Si2O3H2 (R-3): theory against experiment

### Lattice constant c
| source | value | notes |
|---|---|---|
| r²SCAN+D3(BJ) | 14.76 Å | calculated |
| measured | 15.357 Å | diffraction |
| measured | 15.149 Å | 29 K, diffraction |
| measured | 15.162 Å | 100 K, diffraction |

### Volume
| source | value | notes |
|---|---|---|
| r²SCAN+rVV10 | 12.08 Å³/atom | calculated |
| rev-vdW-DF2 | 12.44 Å³/atom | calculated |
| r²SCAN+D4 | 12.23 Å³/atom | calculated |
| PET-OMAD-S+D3(BJ) (machine-learned potential) | 11.54 Å³/atom | calculated |
| r²SCAN+D3(BJ) | 11.95 Å³/atom | calculated |
| measured | 12.80 Å³/atom | 29 K, diffraction |
| measured | 13.20 Å³/atom | diffraction |
| measured | 12.79 Å³/atom | 100 K, diffraction |

### Density
| source | value | notes |
|---|---|---|
| r²SCAN+D3(BJ) | 2.108 g/cm³ | calculated |
| r²SCAN+D4 | 2.06 g/cm³ | calculated |
| r²SCAN+rVV10 | 2.09 g/cm³ | calculated |
| measured | 1.88 g/cm³ | 293 K |

### Lattice constant a
| source | value | notes |
|---|---|---|
| r²SCAN+D3(BJ) | 8.862 Å | calculated |
| measured | 9.053 Å | 29 K, diffraction |
| measured | 9.131 Å | diffraction |
| measured | 9.047 Å | single crystal, 100 K, single-crystal X-ray diffraction |